revTPSS gives FeSi-type MnSi a computed bandgap of 0.0 eV. As measured, it has a band gap of 0 eV (a metal, no gap).
DFT (LDA) predicts that alpha-Sn in Fd$\bar{3}$m, no. 227 (at p = 3 GPa) has a computed bandgap of 0.0 eV. Experimentally, Sn (Fd-3m) at ambient pressure has a band gap of 0 eV (at an unstated temperature).
DFT-PBE predicts that WMo$_{2}$Si$_{6}$ in C222, no. 21 (-4.5% (001) biaxial strain, out-of-plane dimension fixed) (remark: doubtful: the gap is so narrow that the bands may be crossed or inverted) has a computed bandgap of 0.0 eV.
DFT-PBE predicts that Nb$_{6}$WC$_{2}$P$_{5}$ in P3m1, no. 156 has a computed bandgap of 0.0 eV.